DFT results

[DFT-HSE06] orthorhombic ordered Sn0.25Si0.75 (Fmm2): calculated Eg (direct) = 0.863 eV
[LAK] tetragonal Ga3NAs2 (I-4m2), biaxially strained by +1.5% in the (001) plane: calculated Eg (direct) = 0.295 eV
[vdW-DF2] orthorhombic ordered Sn0.125Ge0.125Si0.75 (Pmm2): calculated Eg (direct) = 0.620 eV
[WC] pyrite-type MgSe2: calculated Eg (direct) = 1.740 eV
[DSH] hexagonal LaFBr2 (P63/mmc), +1.5% [11-20] uniaxial strain, lateral dimensions fixed: calculated Eg (direct) = 6.487 eV
[DFT-PBEsol] monoclinic magnesium silicon arsenide (Cm) (remark: doubtful: the gap is so narrow that the bands may be crossed or inverted): calculated Eg (direct) = 0.058 eV [experiment: MgSiAs2 (I-42d): band gap = 1.83 eV]
[N12] tetragonal NaAgAl2S4 (I-4), biaxially strained by -1% in the (001) plane: calculated Eg (direct) = 3.053 eV
[M05-2X] trigonal RaSr2Se3 (P-3m1), biaxially strained by -1% in the (11-20) plane: calculated Eg (direct) = 5.655 eV
[DFT-HSE06] trigonal SnGeSiO6 (P312), biaxially strained by -1.5% in the (0001) plane: calculated Eg (direct) = 4.757 eV, elastic strain energy = 7.442 meV per atom, avg. in-plane stress (+ = tension) = -8.472 GPa
[DFT-PBEsol] MgScNO (P4/mmm), +2.4% uniaxial strain along [001]: calculated Eg (direct) = 0.775 eV
[HSE12s] cubic zinc monoxide (F-43m): calculated Eg (direct) = 2.810 eV [experiment: band gap = 3.27 eV (zinc blende)]
[M11] cubic magnesium dioxide (Pa-3): calculated Eg (direct) = 12.35 eV [experiment: MgO2 (Pa-3): optical gap = 4.41 eV (nanostructure, UV-Vis absorption)]
[TASK] tetragonal RbMg4Sb3 (P4/mmm): calculated Eg (direct) = 2.095 eV
[DFT-HSE06] trigonal HfZr2GeC4 (P3m1), at the lattice parameters of HfZr2SiC4: calculated Eg (direct) = 1.681 eV
[DFT-r2SCAN] tetragonal ordered CdS0.5Se0.5 (I41/amd), biaxially strained by -0.75% in the (001) plane: calculated Eg (direct) = 1.118 eV
[DFT-r2SCAN] rhombohedral thallium lead triiodide (R-3): calculated Eg (direct) = 2.812 eV [experiment: TlPbI3 (Cmcm): band gap = 2.3 eV]
[r²SCAN+D3(BJ)] orthorhombic CsCuS (Cmcm), +2.4% [010] uniaxial strain, lateral dimensions fixed: calculated Eg (direct) = 1.833 eV
[DFT-HSE06] trigonal TiSi2C3 (P3m1), under an applied pressure of 15 GPa: calculated Eg (direct) = 1.778 eV
[r²SCAN+rVV10] 3R-MoSSe (R3m): calculated Eg (direct) = 1.683 eV
[DFT-HSE06] orthorhombic ordered AlP0.4As0.4Sb0.2 (Imm2), under an applied pressure of 4 GPa: calculated Eg (direct) = 1.580 eV
[MGGAC] tetragonal GaBP2 (P-4m2), under an applied pressure of 8 GPa: calculated Eg (direct) = 1.299 eV
[revM06] GaAlBN3 (Imm2): calculated Eg (direct) = 6.594 eV
[DFT-HSE06] orthorhombic Sc2GeO5 (Cmc21), at the lattice parameters of Sc2SiO5: calculated Eg (direct) = 5.512 eV
[GW (G0W0 from r²SCAN)] rhombohedral ordered Mg0.6Hg0.4Se (R3m), at the lattice parameters of Cd3Hg2Se5: calculated Eg (direct) = 1.206 eV
[GLLB-SC] zinc-blende cadmium(II) selenide, biaxially strained by +1.2% in the (110) plane: calculated Eg (direct) = 1.258 eV [experiment: unstrained CdSe (zincblende, F-43m): band gap = 1.7 eV (300 K)]
[DFT-HSE06] Ga3In2P4Sb (Cm): calculated Eg (direct) = 1.380 eV, reciprocal of the direction-averaged inverse hole effective mass = 0.182 mₑ
[M06-HF] In2AlN3 (I-4m2), +1.5% biaxial strain in the (001) plane, other dimensions held: calculated Eg (direct) = 7.620 eV
[DFT-r2SCAN] rhombohedral CsK2BiF6 (R3): calculated Eg (direct) = 5.323 eV
[PBEsol0] cubic VFeSb, under uniaxial strain of +1.5% in the [001] direction: calculated Eg (direct) = 2.747 eV
[r²SCAN+D3(BJ)-ATM] rhombohedral RbMgP3O6 (R3): calculated Eg (direct) = 4.609 eV
[TASK] tetragonal Ge2Si (I41/amd), biaxially strained by +1% in the (110) plane: calculated Eg (direct) = 0.990 eV
[DFT-r2SCAN] tetragonal B2CS (I-42d): calculated Eg (direct) = 1.647 eV